- Zr4Co7Ge6 in Im-3m: MACE-MPA-0 (machine-learned potential) atomic volume 14.6 Å³/atom
- HfTi2N3 in Immm, #71: SevenNet-0 (machine-learned potential) atomic volume 10.4 Å³/atom
- InAlO3 in Pm-3m, #221: r2SCAN atomic volume 9.9 Å³/atom
- Au3Al in Pm-3m, #221: PBEsol atomic volume 16.5 Å³/atom
- Sn2GeSeTe2 in P-3m1, #164, +1.6% equibiaxial strain in (0001): PBE atomic volume 30.1 Å³/atom
- Fe2CoNi in P4/mmm, #123: PBEsol atomic volume 11.0 Å³/atom
- ordered Ga0.8Al0.2N in I-4m2, #119, +1.5% equibiaxial strain in (100): PBE atomic volume 11.8 Å³/atom
- NaSnNbBiO6 in F-43m: r2SCAN atomic volume 14.3 Å³/atom
- Si4C3Ge in P63mc, #186, ε_[0001] = -3%, uniaxial: PBEsol atomic volume 12.3 Å³/atom
- In6N5P in P3m1, #156: PET-MAD-S 1.6 (machine-learned potential) atomic volume 17.0 Å³/atom
- ordered Si0.25Ge0.75 in P3m1, #156, +2% equibiaxial strain in (0001): Tersoff (force field) atomic volume 22.6 Å³/atom
- Co3CdN in Pm-3m, #221: SevenNet-0 (machine-learned potential) atomic volume 11.4 Å³/atom; vs expt.: volume 11.34 Å³/atom (diffraction)
- TaNb2N3 in P-6m2, #187: PBEsol atomic volume 10.6 Å³/atom
- 3R-CaSi2 in R-3m, +1.2% biaxial strain in the (0001) plane: PBEsol atomic volume 22.3 Å³/atom; vs expt.: unstrained CaSi2 (P-3m1): volume 22.25 Å³/atom (diffraction)
- tetragonal perovskite PbTiO3, -1.6% equibiaxial strain in (110): PET-MAD-S 1.6 (machine-learned potential) atomic volume 12.8 Å³/atom; vs expt.: unstrained PbTiO3 (P4mm): volume 12.62 Å³/atom (298 K, diffraction)
- NiAs-type VS in P63/mmc, #194: PBE atomic volume 13.3 Å³/atom; vs expt.: volume 14.21 Å³/atom (diffraction)
- L10 CuNi in P4/mmm, #123, ε_[100] = +1%, uniaxial: PBE atomic volume 11.6 Å³/atom
- TiRuSi in Pnma, #62: TPSS atomic volume 14.3 Å³/atom; vs expt.: TiRuSi (Ima2): volume 14.16 Å³/atom (diffraction)
- ordered In0.5Ga0.5S in P-6m2, #187: PBE+D4 atomic volume 23.6 Å³/atom
- tetragonal Mn2Sb in P4/nmm, +3% uniaxial strain along [001]: PET-OMat-S (machine-learned potential) atomic volume 17.1 Å³/atom; vs expt.: unstrained Mn2Sb (P4/nmm): volume 18.17 Å³/atom (diffraction)
- ordered Sn0.5Si0.5O2 in P21/c, #14, under an applied pressure of 5 GPa: rigid-ion Morse (force field) atomic volume 9.9 Å³/atom
- ordered Sn0.25Ge0.5Si0.25 in Cm, #8, ordered, space group R3m, 75% unlike pairs: LDA atomic volume 23.8 Å³/atom
- Rb2GeS3 in C2/m, #12: MACE-MPA-0+D3(BJ) (machine-learned potential) atomic volume 30.5 Å³/atom; vs expt.: volume 30.40 Å³/atom (296 K, diffraction)
- Ba2FeVO6 in Pmm2, -1.6% uniaxial strain along [100]: PBEsol atomic volume 12.4 Å³/atom
- Ba2FeMoSe6 in I4/m, #87, under an applied pressure of 3 GPa: MACE-MPA-0 (machine-learned potential) atomic volume 24.6 Å³/atom
- TaNbCN in P-6, #174: PET-OMat-S (machine-learned potential) atomic volume 12.0 Å³/atom
- ordered AuCl0.5Br0.5 in I41md, #109, -2.4% equibiaxial strain in (001): SevenNet-0+D3(BJ) (machine-learned potential) atomic volume 26.0 Å³/atom
- K2NiF4-type Ca2SiO4, +2% equibiaxial strain in (110): r2SCAN atomic volume 11.0 Å³/atom; vs expt.: unstrained Ca2SiO4 (P21/c): volume 14.02 Å³/atom (298 K, diffraction)
- ordered In0.25Ga0.75Se in P3m1, #156, ε_[11-20] = +0.75%, uniaxial: PBE+D3(BJ) atomic volume 25.7 Å³/atom
- wurtzite Si0.5Ge0.5 in P63mc, #186, ε_[11-20] = -4.5%, uniaxial: PBE atomic volume 21.2 Å³/atom
- LiBaTiNbO6 in F-43m, #216: MACE-MPA-0+D3(BJ) (machine-learned potential) atomic volume 12.7 Å³/atom
- Co4AgCu3 in I4/mmm, #139, ε_[001] = +0.8%, uniaxial: PBE atomic volume 12.2 Å³/atom